Calculations on GaAlP2 (P-4m2) with DFT (PBE) yield a lattice parameter a of 3.895 angstrom, a unit-cell edge length c of 5.502 angstrom, a crystallographic density D_x of 3.155 g/cm³ and an average nearest-neighbor distance of 2.382 angstrom.
Calculations on tetragonal CuMnO2 (No. 123) (under an applied pressure of 3 GPa) with DFT (PBE) yield a lattice parameter a of 2.909 angstrom, a unit-cell edge length c of 4.821 angstrom, a crystallographic density D_x of 6.127 g/cm³, an average nearest-neighbor distance of 2.057 angstrom, a shortest center-to-vertex distance in the Cu coordination polyhedron of 2.057 angstrom and a maximum distance from Cu to its first-shell neighbors of 2.057 angstrom. Experimentally, CuMnO2 (crednerite, C2/m) at ambient pressure has a density of 5.46 g/cm³ (calculated from X-ray cell).
With DFT (PBEsol), we obtain for rhombohedral TaCu (No. 166) a lattice parameter a of 2.760 angstrom, a unit-cell edge length c of 13.70 angstrom, a crystallographic density D_x of 13.48 g/cm³, an average nearest-neighbor distance of 2.760 angstrom, a shortest center-to-vertex distance in the Ta coordination polyhedron of 2.760 angstrom and a maximum distance from Ta to its first-shell neighbors of 2.784 angstrom.
With DFT (r2SCAN), we obtain for monoclinic NaFeSn2O6 (No. 15) (spins antiparallel between neighbouring (001) planes) a lattice parameter a of 11.47 angstrom, a lattice constant b of 8.983 angstrom, a unit-cell edge length c of 5.795 angstrom, a crystallographic density D_x of 4.944 g/cm³ and an average nearest-neighbor distance of 2.018 angstrom.
Calculations on Mg4SSe3 (Pm) with DFT (PBEsol) yield a lattice parameter a of 6.688 angstrom, a lattice constant b of 4.168 angstrom, a unit-cell edge length c of 7.226 angstrom, a crystallographic density D_x of 3.018 g/cm³, an average nearest-neighbor distance of 2.509 angstrom and a conventional unit-cell parameter β of 90.02 degrees.
Calculations on tetragonal LiMg6GaO8 (No. 123) with DFT (PBE) yield a lattice parameter a of 4.233 angstrom, a unit-cell edge length c of 8.490 angstrom, a crystallographic density D_x of 3.826 g/cm³ and an average nearest-neighbor distance of 2.042 angstrom.
Calculations on ScGa2BN4 (Pm) with DFT (PBE) yield a lattice parameter a of 4.879 angstrom, a lattice constant b of 3.131 angstrom, a unit-cell edge length c of 5.623 angstrom, a crystallographic density D_x of 4.856 g/cm³, an average nearest-neighbor distance of 1.797 angstrom and a conventional unit-cell parameter β of 90.06 degrees.
Calculations on monoclinic YLuAl2O6 (No. 14) with DFT (r2SCAN) yield a lattice parameter a of 5.227 angstrom, a lattice constant b of 5.261 angstrom, a unit-cell edge length c of 10.16 angstrom, a crystallographic density D_x of 5.702 g/cm³, an average nearest-neighbor distance of 1.845 angstrom and a conventional unit-cell parameter β of 120.4 degrees.
Calculations on tetragonal Zr2PbSiO8 (No. 119) with DFT (PBEsol) yield a lattice parameter a of 6.774 angstrom, a unit-cell edge length c of 6.502 angstrom, a crystallographic density D_x of 6.075 g/cm³ and an average nearest-neighbor distance of 1.883 angstrom.
Calculations on Pt3Pd2Ni3Si4 (Pm) (+0.5% uniaxial strain along [001]) with DFT (PBE) yield a lattice parameter a of 6.294 angstrom, a lattice constant b of 3.581 angstrom, a unit-cell edge length c of 7.216 angstrom, a crystallographic density D_x of 11.09 g/cm³, an average nearest-neighbor distance of 2.348 angstrom and a shortest center-to-vertex distance in the Si coordination polyhedron of 2.212 angstrom.
Calculations on orthorhombic HfTiN (No. 31) (biaxial ε_∥ = -1.2%, (010) plane) with DFT (PBEsol) yield a lattice parameter a of 3.081 angstrom, a lattice constant b of 5.211 angstrom, a unit-cell edge length c of 5.007 angstrom, a crystallographic density D_x of 9.930 g/cm³, an average nearest-neighbor distance of 2.112 angstrom and a shortest center-to-vertex distance in the Hf coordination polyhedron of 2.198 angstrom.
With DFT (PBEsol), we obtain for TlInS2-III (No. 194) a lattice parameter a of 3.826 angstrom, a unit-cell edge length c of 14.64 angstrom, a crystallographic density D_x of 6.860 g/cm³, an average nearest-neighbor distance of 2.761 angstrom, a shortest center-to-vertex distance in the In coordination polyhedron of 2.637 angstrom and a maximum distance from In to its first-shell neighbors of 2.637 angstrom. As measured, it has a = 3.83, c = 14.88 Å (X-ray diffraction).